Calculated properties

Calculations on fluorite-type PtAl2 (Fm-3m, No. 225) (+4.5% biaxial strain in the (110) plane) with PET-OMAD-S (machine-learned potential) (remark: without LO-TO splitting) yield a top zone-centre optical mode of 295 cm^-1.
With DFT (r2SCAN), we obtain for alpha-Ta2C (-3.6% biaxial strain in the (0001) plane) a V/N of 13.1 Å³ per atom. In experiments on unstrained Ta2C (P-3m1), the volume is 13.77 Å³/atom (293 K, diffraction).